* W₂CSi (R3̄m), pressurized to 1.5 GPa: PBE density of states within about 0.2 eV of the Fermi energy 0.548 states/eV per atom, average v_F 5.022 10⁵ m/s
* skutterudite Os₄EuSb₁₂, +1% strain applied along the [111] axis: CHGNet 0.3.0 (machine-learned potential) mean atomic volume 24.8 Å³ per atom
* Ba2ZrTiO6 (Amm2): PBE mean atomic volume 14.5 Å³ per atom
* ZrTiS₄ (P3m1), +1.5% uniaxial deformation along [112̄0], cell otherwise fixed: PBE+D3(BJ) elastic strain energy 1.749 meV atom⁻¹, tension-positive uniaxial stress 2.002 GPa
* ScYAs₂ (P4/mmm): LDA density of states within about 0.2 eV of the Fermi energy 0.120 states/eV per atom, arithmetic mean of the Voigt and Reuss shear moduli 58.56 GPa, E_Hill 144.9 GPa, C11 166.1 GPa, C12 81.84 GPa, C13 27.54 GPa
* Mo₃Nb (Pm3̄m): TPSS density of states within about 0.2 eV of the Fermi energy 1.554 states/eV per atom, average v_F 3.621 10⁵ m/s
* Sn₂In₂Cu (I4/mmm): PBEsol heat of formation 0.04 eV atom⁻¹
* Ni₄SiGe₃ (Pm), -1% strain applied along the [010] axis: PET-OMAD-S (machine-learned potential) elastic strain energy 0.215 meV atom⁻¹, tension-positive uniaxial stress -0.496 GPa
* LuCsC₂O₆ (C2/c), -2% strain applied along the [100] axis: PBEsol electron effective mass m* 1.03 m₀
* CuPt-ordered AlGaAs₂: vdW-DF-C09 incompressibility 70 GPa
* GaInSTe (Pmn2₁), +3% uniaxial deformation along [100], cell otherwise fixed: GW (G0W0@PBE) computed minimum direct band gap 1.423 eV
* beta-AlNi, in the unit cell of IrAl: PBEsol net spin moment 0.00 μB/atom
* tetragonal TiBaO₃ (P4mm), (001)-plane biaxial strain: -2.4%: PET-MAD-S 1.6 (machine-learned potential) elastic strain energy 12.59 meV atom⁻¹, half-trace of the in-plane stress tensor (compression negative) -6.139 GPa
* MoP (P6̄m2), (0001)-plane biaxial strain: -1.5%: PBE+D2 mean atomic volume 14.1 Å³ per atom; vs observed: unstrained MoP (P-6m2): volume = 14.35 Å³/atom (diffraction)
* MgGeAs₂ (I4̄2d): PBEsol mean atomic volume 24.7 Å³ per atom
* SnCdAs₂ (R3̄m): r²SCAN incompressibility 72 GPa
* ScY₂AsN₄ (Pmm2): HSEsol computed bandgap energy 0.61 eV
* CuLiCl₂ (R3̄m): MACE-MPA-0 (machine-learned potential) mean atomic volume 17.3 Å³ per atom
* WBaSb₂ (I4/mmm): PBEsol mean atomic volume 27.6 Å³ per atom
* Cd₄KP₃ (R3̄m), (0001)-plane biaxial strain: +1.5%: PBEsol elastic strain energy 3.571 meV atom⁻¹, half-trace of the in-plane stress tensor (compression negative) 1.535 GPa
* Ir5Sn7 (I4mm), -4.5% biaxial strain in the (001) plane: r²SCAN mean atomic volume 18.8 Å³ per atom
* Sn₃HfSe₆S₂, two-dimensional (2D) nanosheet, under an in-plane biaxial strain of -1.5%: r²SCAN electron affinity 5.75 eV
* Ga3P2As (P3m1): PBEsol mean atomic volume 20.9 Å³ per atom
* ZnCu₃F₈ (Cmmm): SevenNet-l3i5 (machine-learned potential) heat of formation -1.74 eV atom⁻¹